compound	symmetry	method	average volume per atom [Å3/atom]	measured
V2Mo3Ru	I41/amd, #141	r2SCAN	14	-
NaLaSiS4	P21, #4	r2SCAN	24	-
Ir3Bi2S2	C2/m, #12	r2SCAN	21	-
La3ThPa2N6	C2/m	r2SCAN	17	-
AmTiSbO6	P312, #149	r2SCAN	13	-
Cs2K2TeO5	P42/mnm	r2SCAN	20	volume = 20.13 Å³/atom (diffraction)
CsAgTe2	C2/m, #12	r2SCAN+rVV10	36	-
FeCoPd4	C2/m, #12	r2SCAN	14	-
TiPd9Al2	P4/mmm, #123	r2SCAN	15	-
Ba12SrAu7	R-3, #148	r2SCAN	48	-
ScRhBi	F-43m	r2SCAN	22	-
Ra5SrSe6	C2/m, #12	r2SCAN+rVV10	38	-
Ca2PaP3	C2/m, #12	r2SCAN	24	-
K2NaNpO4	P2/m	r2SCAN	16	-
NbWZn4	F-43m, #216	r2SCAN	14	-
Nb6PtIn	Pm-3	r2SCAN	18	-
Y3Zr2TaN6	C2/m	r2SCAN	13	-
Na2VO2(PO4)	P21/c, #14	r2SCAN	13	volume = 13.57 Å³/atom (296 K, diffraction)
Ba6CuAu	P-31c, #163	r2SCAN	53	-
GaAsSeS3	P1, #1	r2SCAN+rVV10	24	-
Sc2Te2S2O13	P-1, #2	r2SCAN	13	-
zinc hydrazinecarboxylate (ZnC2O4N4H6)	Pc, #7	r2SCAN+rVV10	8	volume = 8.71 Å³/atom (diffraction)
Ca3Pd8Au	R3m, #160	r2SCAN	18	-
ScTi5	P-62m, #189	r2SCAN	18	-